Calculated properties

| compound | space group | case | theory | volume [A^3/atom] | lab value |
|---|---|---|---|---|---|
| Au4In2SnBi3Sb2 | I-42m | - | PET-MAD-S 1.6 (machine-learned potential) | 26.7 | - |
| BaHAt | P4/nmm | - | SCAN+rVV10 | 30.0 | - |
| strontium metaborate | Cccm | - | DFT (PBEsol) | 10.6 | SrB2O4 (Pbcn): volume = 12.26 Å³/atom (293 K, diffraction) |
| ordered In0.6Al0.4As | R3m | external pressure of 4 GPa | SevenNet-l3i5+D3(BJ) (machine-learned potential) | 24.8 | - |
| RbNaZnS2 | C2/c | - | DFT (r2SCAN) | 25.4 | - |
| Be2Si | Fm-3m | - | vdW-DF2 | 12.5 | - |
| FrYSe2 | R-3m | - | mBEEF | 34.0 | - |
| marcasite-type ruthenium dinitride | - | external pressure of 6 GPa | PET-OMAD-S (machine-learned potential) | 8.6 | - |